a shorted parallel-plate capacitor made of (0001)-oriented WZ Al0.67Sc0.33N and (111)-oriented, titanium-terminated TiN electrodes (8 cation planes thick, ordered alloy with zigzag chains of the rarer cation, rock-salt TiN strained to fit the film, abrupt single-domain model, with 2/3 N added for each outermost cation at its top interface, polarized toward the top interface, at the interface that the polarization points toward) was studied in r2SCAN+rVV10 (remark: not checked against measurements; the electrode is strained by up to 5.6%), where its distance from the film's outermost cations to the electrode's first plane equals 2.96 Å, its buckling of the electrode's first plane equals 0.17 Å, its Bader charge of the nearer half of the electrode equals 7.73 e/nm², its mean Bader charge of the film's outermost N equals -2.04 e and its greatest height of the film's N beyond its outermost cations equals 1.78 Å. Within optB88-vdW//rev-vdW-DF2, A15 Nb3Al (Pm-3n) is found to have an energy of formation of -0.2 eV/atom. In experiments on it, the formation enthalpy is -77 kJ/mol (powder, 298 K, Knudsen effusion vapour pressure). An ordered monolayer of the alkene C4H8 (Si-H* + R-CH=CH2 → Si-CH2CH2R*, R = ethyl) on Si(111) surface whose outermost atoms are each bonded to one terminal H (coverage 5.21 molecules nm⁻², 2 per surface cell) was studied in r2SCAN+rVV10 on rev-vdW-DF2 geometries (remark: this kind of calculation missed its lab check; such changes were mostly too negative), where its change in work function on coating (the step in the vacuum level, with no band bending) equals -0.90 eV. the reaction TiCl4* + Al* → TiCl3* + AlCl* on Al-terminated Al3Ti(110) was studied in RPBE//rev-vdW-DF2, where its activation barrier from the separately adsorbed reactants equals 0.82 eV. Within r²SCAN, hafnium at the silicon position (Hf(Si)) in β-Si3N4 (P63/m) (net spin moment: 1 μB for charge -1, 0 μB for charge -2) is found to have a mass-weighted displacement ΔQ between the charge states (-1/-2) of 2.18 amu^½ Å and a largest displacement of an atom between the charge states (-1/-2) of 0.22 Å. the isolated neutral Se–Te diatomic system (most stable electronic state found within the spin-unrestricted approach) was studied in scalar-relativistic r2SCAN, where its net number of unpaired spins (1.5 Å apart) equals 2, its net number of unpaired spins (1.6 Å apart) equals 2, its net number of unpaired spins (1.8 Å apart) equals 2, its net number of unpaired spins (2 Å apart) equals 2 and its net number of unpaired spins (2.2 Å apart) equals 2. Within harmonic transition-state theory on RPBE//rev-vdW-DF2, Ru(CH2CHCHCH2)(ads) → Ru(CH2CHCCH2)(ads) + H(ads) on the Ru(10-15) surface is found to have a log10 of the forward rate constant in s⁻¹ (200 °C) of 3.7, a log10 of the forward rate constant in s⁻¹ (300 °C) of 5.3, a log10 of the forward rate constant in s⁻¹ (400 °C) of 6.5 and a log10 of the backward rate constant in s⁻¹ (300 °C, per site at unit coverages) of 6.5. Within r2SCAN+rVV10//rev-vdW-DF2, the reaction ScCl* + H* → Sc* + HCl* on Sc/Si-terminated ScSi(010) (axes c < a < b) (remark: the same calculation in rev-vdW-DF2 missed its lab check; the program warned about an electronic state; freeing the products takes more than this barrier; probably too high; only an estimate, as no saddle converged; a reactant or product has no intact minimum) is found to have an activation barrier from the separately adsorbed reactants of 3.22 eV. Within r2SCAN + T-matrix and Boltzmann transport, Au on C's site in C (Fd-3m) (neutral, 3 unpaired electrons) (remark: this method missed its lab check; leaves out scattering by the defect's spin or reorientation) is found to have a lattice thermal conductivity at 300 K (1e17 defects/cm³) of 2310 W/(m K), a lattice thermal conductivity at 300 K (1e18 defects/cm³) of 2160 W/(m K), a lattice thermal conductivity at 300 K (1e19 defects/cm³) of 1460 W/(m K) and a lattice thermal conductivity at 300 K (1e20 defects/cm³) of 452 W/(m K). Within HSE06 on r2SCAN geometries, an O atom (neighbours Ga at 1.91 Å (which has 4 O), Zn at 1.99 Å (4 O), Zn at 2.09 Å (4 O), In at 2.24 Å (5 O); 2.89 Å from the defect) at an O vacancy (charge +1; the missing O was bonded to 2 In and 2 Zn; nearest metals Zn at 2.2 Å, In at 2.2 Å, In at 2.3 Å, Zn at 2.5 Å and Zn at 3.5 Å) in a-InGaZnO (In:Ga:Zn = 2:1:1) (remark: a learned potential made the glass; it may ionize in a larger cell; this form is never the stable one in HSE06) is found to have a net s spin on the atom (in its PAW sphere) of 0.007 electrons and a net p spin on the atom (in its PAW sphere) of 0.031 electrons. F atom adsorption on the (100) surface of Cu (Fm-3m) (stepped (9 -1 1) surface without reconstruction, 11.4 Å terraces, step edges parallel to [011], one F for every 7.6 Å of step, at the terrace center and 1-fold coordinated by terrace Cu) was studied in GGA-PBEsol, where its height above the unrelaxed terrace equals 1.86 Å and its shortest F-Cu distance equals 1.82 Å. Within transition-state theory on r2SCAN+rVV10, the reaction MoOCl4 → MoOCl3* + Cl* on clean NiSi(010) facet (space group No. 62 in the Pnma setting, shortest lattice vector b) (surface cell area 1.13 nm², p = 10 Pa) (remark: this method missed its lab check on sticking probabilities; a structure isn't fully relaxed; the path was followed in a higher electronic state; the slab has a lower form) is found to have a Arrhenius activation energy of the reaction from the adsorbed state (250 °C) of 0.36 eV, a log10 of the prefactor of the reaction from the adsorbed state in s⁻¹ (250 °C) of 12.2, a log10 of the rate constant of the reaction from the adsorbed state in s⁻¹ (250 °C) of 8.7, a log10 of the reverse rate constant in s⁻¹ (250 °C) of 6.4 and a log10 of the forward rate per site in s⁻¹, ignoring the reverse reaction (250 °C) of 4.2.